Computed values

| Formula | Space group | System | Functional | Remark | Result | lab value |
|---|---|---|---|---|---|---|
| 3R-MoSe₂ | R3m | - | rev-vdW-DF2 | - | volume per atom 20.5 A^3/atom | - |
| Cd3HgZnTe5 | Cm | - | MACE-MPA-0 (machine-learned potential) | - | bulk elastic modulus 36 GPa | - |
| trigonal ordered Ge₀.₇₅Si₀.₂₅ | P3m1 | -1.2% biaxial strain in the (0001) plane | GFN1-xTB (tight binding) | - | volume per atom 23.3 A^3/atom | - |
| alpha-SnO | P4/nmm | +0.8% biaxial strain in the (001) plane | PBE+D3(BJ) | - | lattice strain Δd/d0 of the (001) planes -0.547 % | - |
| tetragonal ordered TiTa₀.₅Nb₀.₅Ru₂ | P4/mmm | +2% uniaxial strain along [110] | DFT (PBE) | - | total energy per atom referenced to zero strain 2.248 meV/atom; uniaxial normal stress (compression negative) 2.296 GPa | - |
| tetragonal RbAgO | I4/mmm | -1% biaxial strain in the (001) plane | r2SCAN meta-GGA | doubtful | directional harmonic mean hole mass ⟨1/mh*⟩⁻¹ 3.791 m0 | - |
| BSb | F-43m | - | DFT (PBEsol) | without LO-TO splitting | top zone-centre optical mode 599 cm-1 | - |
| trigonal ScBN₂ | P3m1 | on the lattice of AlBN2 | DFT (PBEsol) | - | calculated minimum vertical band gap 1.655 eV | - |
| InGaN2 | I-42d | on the lattice of InAlN2 | r2SCAN meta-GGA | - | calculated minimum vertical band gap 0.868 eV | In0.5Ga0.5N (alloy, wurtzite, P63mc): band gap 1.75 eV (film, 295 K, optical absorption) |
| rhombohedral ordered Sn₁.₅Ge₁.₅N₄ | R3 | - | PET-OMat-S (machine-learned potential) | - | C44 51.24 GPa; polycrystalline Poisson's ratio ν (Hill average) 0.300; calculated Vickers hardness (empirical relation) 8.526 GPa; polycrystalline longitudinal sound velocity 5.739 km/s; vt (polycrystal) 3.069 km/s; Debye temperature from elastic constants 427.8 K | - |
| Mo4S3Se5 | Pm | +1% uniaxial strain along [100] | PBE+D3(BJ) | - | directional harmonic mean hole mass ⟨1/mh*⟩⁻¹ 0.836 m0; total energy per atom referenced to zero strain 1.011 meV/atom; uniaxial normal stress (compression negative) 1.828 GPa | - |
| tetragonal ordered AlP₀.₅Sb₀.₅ | P4̄m2 | -1.2% uniaxial strain along [100] | PBE+D3 | - | volume per atom 24.6 A^3/atom | - |